Calculated properties

Measurements on Pd2HfAl (Fm-3m) find a Debye temperature of 177 K (cubic Heusler, calorimetric, heat capacity). We ran MS2 on Heusler Pd2HfAl and found that its longitudinal speed of sound is 4.38 km/s, its transverse speed of sound is 1.53 km/s and its Debye temperature is 205 K.
As measured, CdF2 (Fm-3m) has a longitudinal speed of sound of 4.838 km/s (fluorite, 295 K, Hill average of single-crystal constants, ultrasonic pulse), a transverse speed of sound of 2.26 km/s (fluorite, 295 K, Hill average of single-crystal constants, ultrasonic pulse) and a Debye temperature of 328.5 K (fluorite, calorimetric). When fluorite CdF2 is calculated with rev-vdW-DF2, the longitudinal speed of sound is 4.76 km/s, the transverse speed of sound is 2.18 km/s and the Debye temperature is 302 K.
In the lab, Bi2Se3 (R-3m) shows a Debye temperature of 182 K. We ran SCAN on rhombohedral Bi2Se3 [R-3m] and found that its longitudinal speed of sound is 2.65 km/s, its transverse speed of sound is 1.59 km/s and its Debye temperature is 161 K.
When MgB2 (P6/mmm) is measured, the Debye temperature is 1050 K (fitted between 20 and 50 K, from the heat capacity's T³ term, on a powder). We ran optB88-vdW on AlB2-type MgB2 and found that its longitudinal speed of sound is 10.7 km/s, its transverse speed of sound is 6.67 km/s and its Debye temperature is 1002 K.